Calculated properties

At the RPBE level, TiGeO4 (100) (Cmmm) (film thickness 12.8 Å) shows an ionisation energy of 7.4 eV.
At the DFT (PBEsol) level, HgZnCd2Te4 (Cm) shows a crystallographic density Dx of 6.381 g/cc, a mean nearest-neighbor separation of 2.721 Å, a cell length a of 14.97 Å, a cell parameter along the b axis of 4.513 Å, a c lattice constant of 7.829 Å and a lattice parameter β (conventional cell) of 99.93 °.
At the PW91 level, a Cu dopant on a Mn site in manganese dichloride (MnCl2) (Ccce) (1 in every 8 substituted) shows a total spin moment per cell of 4 μ_B and a largest on-site spin moment of 4.351 μ_B.
According to DFT (PBEsol), Sn2TlCs3Cl12 (P-4m2) has a conduction-band effective mass of 0.52 m_0.
According to DFT (PBE), neutral B at an interstitial site in Mo2Hf2C3 (R3m) (calculated in a cell of 28 atoms) has a displacement d_max of the most displaced host atom of 0.151 Å.
Experiment gives undoped BaZr0.5Sn0.5O3 (alloy, Pm-3m) a band gap of 4.2 eV (UV-vis diffuse reflectance at room temperature). At the B3LYP level, a neutral O-site vacancy (next to 2 Zr) in SnZrBa2O6 (P4/mmm) (calculated in a cell of 30 atoms) shows a calculated largest eigenvalue gap in the neighborhood of the Fermi level of 3.456 eV and a calculated energy separation between the highest filled and lowest empty states of 1.014 eV.
According to PET-OMAD-S (machine-learned potential), the (001) surface plane of iron diantimonide (FeSb2) (Pnnm) (film thickness 6.2 Å) has a γ_surf of 1.1 J/m².
According to MACE-MPA-0 (machine-learned potential), Sn2TiHfS8 (C2/m) has a formation energy from the elements of -0.9 eV/atom.
At the DFT (r2SCAN) level, Cd3HgZnTe5 (Cm) (remark: doubtful: it includes the strain energy of another functional's geometry) shows a formation energy from the elements of -0.5 eV/atom.
At the DFT (PBEsol) level, a Hf dopant on a Ti site (14-fold site) in Ga4Ti5 (P63/mcm) (5% Hf-doped) shows a DOS within ~0.4 eV of EF of 1.038 states/eV per atom.
At the DFT (PBE) level, neutral P on the B site in AlB2P3 (Cmc21) (calculated in a cell of 72 atoms) shows an average outward displacement of the defect's nearest neighbors of 0.219 Å and a displacement d_max of the most displaced host atom of 0.343 Å.
According to DFT (PBEsol), the (110) surface of Heusler FeCo2Ge (Fm-3m) (4.0 Å film) has a magnetic moment of 1.3 μB/atom.
According to DFT (PBEsol), Sn2InAlCu2O8 (C2/m) has an average distance between In and its 6 nearest neighbours of 2.180 Å and an average distance between Al and its 6 nearest neighbours of 1.962 Å.
According to DFT (PBE), Ni3Pt (001) (C2/c) (film thickness 3.7 Å) has a WF of 5.2 eV.
At the DFT (PBEsol) level, Ge4Si3C (Cm) shows a closest atom–atom distance of 1.949 Å.
Experimentally, SiO2 (amorphous) has an ionisation energy of 9.4 eV. At the DFT (r2SCAN) level, the (010) surface plane of silicon dioxide (SiO2) (Pna21) (film thickness 10.7 Å) shows an ionisation energy of 8.3 eV.